r²SCAN run on ScRu2P2 in No. 139 finished: resistivity from phonons at 300 K (in the basal plane) = 28.89 μΩ cm, resistivity from phonons at 300 K (along c) = 13.34 μΩ cm, electron-phonon coupling constant λ = 0.376, electrons' mean free path at 300 K = 7.933 nm
PET-OMAD-S (machine-learned potential) run on LaScPt2Zn in No. 119 finished: lowest optical phonon at the zone centre (negative if imaginary) = 65.29 cm⁻¹
r²SCAN run on DyZr2N3 in No. 164 finished: density of states within about 0.2 eV of the Fermi level = 0.813 states/eV per atom, spin polarisation near the Fermi level = -69.06 %, largest spin moment on one atom = 4.715 μB
r²SCAN run on Y3RuNi2 in No. 123 finished: formation energy = -0.36 eV per atom
HSE06 run on ordered Zn0.25Cd0.75S in No. 186 finished: calculated band gap = 2.42 eV
r²SCAN run on Ca4PBiCl2 in No. 10 finished: mean electron effective mass = 0.41 electron masses
HISS+SOC run on Hg3NI3 in No. 6 finished: calculated band gap = 1.03 eV
HISS run on Ca2SnS4 in No. 55 finished: volume = 22.6 Å³ per atom
LAK run on SrPd2P2 in No. 139 (remark: doubtful: it includes the strain energy of another functional's geometry) finished: formation energy = -0.79 eV per atom
MACE-MPA-0 (machine-learned potential) run on Ruddlesden-Popper Ba4Pb3O10 finished: lowest optical phonon at the zone centre (negative if imaginary) = 39.58 cm⁻¹
PBEsol run on InAl3As2Sb2 in No. 160 (remark: without LO-TO splitting) finished: highest zone-center phonon frequency = 359 cm⁻¹
r²SCAN run on Sr2Mg2PdPtSi4 in No. 21 finished: mean distance from Pt to its 4 nearest neighbours = 2.570 Å
SCAN+rVV10 run on Cs2LiInCl6 in No. 225, under 1 GPa pressure finished: calculated smallest direct gap = 3.564 eV
PBEsol run on InGa2BSb4 in No. 160 finished: formation energy = 0.17 eV per atom
PET-MAD-S 1.6 (machine-learned potential) run on TiMo2Ru in No. 139 finished: volume = 15.3 Å³ per atom
HISS run on CaIrRuGe2 in I-4m2, on the lattice of CaCoRuGe2 finished: calculated band gap = 0.00 eV
HSEsol run on Ta3As in No. 223 (remark: without LO-TO splitting) finished: highest zone-center phonon frequency = 246 cm⁻¹
PBEsol run on Cu2GaFeTe4 in No. 82 finished: calculated band gap = 0.00 eV
SevenNet-l3i5 (machine-learned potential) run on CaLa2ZrO6 in No. 146 finished: formation energy = -3.34 eV per atom
PBEsol run on FeSb2 in No. 140, at the lattice parameters of FeBi2 finished: mean distance to the nearest neighbour = 2.892 Å, mean distance from the Sb site to its 15 nearest neighbours = 3.362 Å
PBEsol run on Cu2TeS in Cmc21, on the lattice of Ag2TeS finished: mean distance to the nearest neighbour = 2.352 Å, mean distance from the Cu site to its first shell of neighbours = 2.696 Å
PET-OMat-S (machine-learned potential) run on Ta4N3 in No. 139, +2.4% uniaxial strain parallel to [001] (remark: without LO-TO splitting) finished: highest zone-center phonon frequency = 562 cm⁻¹
PBEsol run on NiCo3 in Pmmm finished: volume = 10.4 Å³ per atom
r²SCAN run on Ga2Al2As3Sb in Cmm2, +3% uniaxial strain along [010], other dimensions held finished: lowest optical phonon at the zone centre (negative if imaginary) = 75.66 cm⁻¹
LDA run on Na2YInI6 in R3 finished: hole mass (harmonic mean over directions) = 4.401 m_e
r²SCAN run on Cs2Hg3Zr2S8 in P-1 finished: lowest optical phonon at the zone centre (negative if imaginary) = 13.85 cm⁻¹
PBEsol run on TiCo2In in No. 225 (remark: without LO-TO splitting) finished: highest zone-center phonon frequency = 235 cm⁻¹
PBEsol+D3(BJ) run on Ba2BeN2 in I4/mmm, +1.5% uniaxial strain along [100] finished: volume = 19.3 Å³ per atom
BEEF-vdW run on Rb2Ga2SiGe in No. 187, +2% biaxial strain parallel to (0001) finished: lowest optical phonon at the zone centre (negative if imaginary) = 47.16 cm⁻¹
SevenNet-0 (machine-learned potential) run on ZnP2 in No. 33 finished: shear modulus (Hill average) = 14.04 GPa, Young's modulus (Hill average) = 38.31 GPa, highest zone-centre vibration of the computed cell = 349.8 cm⁻¹, Poisson's ratio (Hill average) = 0.364, longitudinal speed of sound in a polycrystal = 4.336 km/s, transverse speed of sound in a polycrystal = 2.005 km/s [lab value: ZnP2 (P41212): shear modulus 39.3 GPa (single crystal, ultrasonic velocities)]
PBEsol run on Li2CuP in No. 216 (remark: doubtful: two programs disagree under PBEsol) finished: mean lattice thermal conductivity at 300 K = 2.752 W/(m K), mean lattice thermal conductivity at 300 K with a single isotope of each element = 2.790 W/(m K)
r2SCAN+rVV10 run on Zr3S5Te in No. 156 finished: volume = 24.1 Å³ per atom